Computed values

Compound	Space group	Case	Theory	Remark	Result	measured
Y2Sc3InN6	Pmmm	Si substituting for In, 1 in 4	hybrid DFT (HSE06)	-	theoretical maximum gap around the Fermi energy 1.567 eV; theoretical ε(lowest unoccupied) − ε(highest occupied) 0.000 eV	-
Ga4PAs2Sb	Pm	neutral Sb vacancy defect (VSb), supercell of 32 atoms	hybrid DFT (HSE06)	-	theoretical maximum gap around the Fermi energy 0.301 eV; theoretical ε(lowest unoccupied) − ε(highest occupied) 0.000 eV	-
ordered PbS0.25Se0.75	P-1	-	PBEsol0	-	theoretical maximum gap around the Fermi energy 1.263 eV; theoretical ε(lowest unoccupied) − ε(highest occupied) 1.263 eV	-
MgPb5SSe5	P2/m	P at the Se position (PSe) (next to 6 Pb), on 1 of 10 sublattice sites	hybrid DFT (HSE06)	-	theoretical maximum gap around the Fermi energy 0.470 eV; theoretical ε(lowest unoccupied) − ε(highest occupied) 0.000 eV	-
Ba2OsBiO6	R-3	Cl at the O position (ClO), on 1 of 18 sublattice sites	r²SCANh	not the ground state	theoretical maximum gap around the Fermi energy 1.181 eV; theoretical ε(lowest unoccupied) − ε(highest occupied) 1.181 eV; net spin magnetisation per cell 8 Bohr magnetons; largest local magnetic moment (spin contribution) 1.625 Bohr magnetons	-
ordered Ge0.3Si0.7	I-4m2	-	hybrid DFT (HSE06)	-	theoretical maximum gap around the Fermi energy 0.948 eV; theoretical ε(lowest unoccupied) − ε(highest occupied) 0.948 eV	Ge0.3Si0.7 (alloy, amorphous): optical gap = 1.5 eV (film, hydrogenated (a-Si1-xGex:H))
Ba2CdAsBi	Cmc2_1	-	DFT (r2SCAN)	-	theoretical maximum gap around the Fermi energy 0.220 eV; theoretical ε(lowest unoccupied) − ε(highest occupied) 0.220 eV	-
cubic zinc nitride	-	As at the N position (AsN) (site 2 of 2), on 1 of 16 sublattice sites	HISS	-	theoretical maximum gap around the Fermi energy 1.269 eV; theoretical ε(lowest unoccupied) − ε(highest occupied) 1.269 eV	Zn3N2 (Ia-3): band gap = 0.99 eV (film, optical gaps extrapolated to remove the Moss-Burstein shift)